compound & symmetry & method & remark & volume per atom [Å^3/atom] & experiment \\
\hline
cassiterite (O2Sn) & - & PET-MAD-S 1.6+D3(BJ) (machine-learned potential) & - & 12.0 & volume = 11.92 Å³/atom (diffraction) \\
NaAgGaBO4 & I-4 & HSE06 & - & 11.0 & - \\
S4SbSc4 & C2/m & HSE06 & - & 21.6 & - \\
francium tin telluride FrSnTe3 & P-1 & r2SCAN+D3(BJ)-ATM & - & 43.9 & - \\
RuSn3Pb5 & Amm2 & rev-vdW-DF2 & - & 29.1 & - \\
Bi2Ge2O7 & C2/m & SG4 & - & 14.9 & - \\
Sr4Mg3Zn2 & C2/m & PET-OMat-S (machine-learned potential) & - & 33.7 & - \\
TiV5CrMo intermetallic & Immm & HISS & - & 13.4 & - \\
BaSr2V3O9 & P-3m1 & PBEsol & - & 11.4 & - \\
ScRhPt2 intermetallic & C2/m & r²SCAN & - & 15.4 & - \\
Au2Ba3CaCl2O4 & Pm & HSE06 & - & 24.3 & - \\
RhCo6Pd & Amm2 & PBEsol & - & 11.4 & - \\
Tl2MnSiSe4 & I-42m & PET-OMat-S (machine-learned potential) & not the ground state & 27.5 & - \\
Tl2TeCl4IBr & I4 & PBEsol & - & 30.6 & - \\
calcium magnesium hafnium nitride Ca2MgHf9N3 & P-3m1 & r²SCAN & - & 18.7 & - \\
La3ScZn4 & P4/mmm & r²SCAN & - & 24.2 & - \\
titanium tungsten platinum silicide TiWPt2Si4 & P2/m & PBEsol & - & 14.5 & - \\
TiSi2-type Ge2Ti & - & PET-MAD-S 1.6 (machine-learned potential) & - & 15.9 & volume = 15.97 Å³/atom (diffraction) \\
sodium lithium telluride NaLiTe & P4/nmm & PET-OMAD-S (machine-learned potential) & - & 24.4 & NaLiTe (Pnma): volume = 25.07 Å³/atom (diffraction) \\
NiAs-type AlP & P63/mmc & PBEsol & - & 15.9 & - \\
Cu2HfSSe2 & P21/m & r²SCAN & - & 20.1 & - \\
α-TiCl3 & R-3 & r2SCAN+D3(BJ) & doubtful: the run may have ended in a false, metastable or unconverged electronic or spin state & 22.4 & volume = 24.04 Å³/atom (diffraction) \\
Nb4S7Se & P3m1 & GFN1-xTB (tight binding) & doubtful: it relaxed to a cell whose proportions differ from the given one's by over 8% & 15.7 & - \\
lanthanum cobalt lead silicide LaCoPb2Si & Fmm2 & HSE06 & - & 22.5 & - \\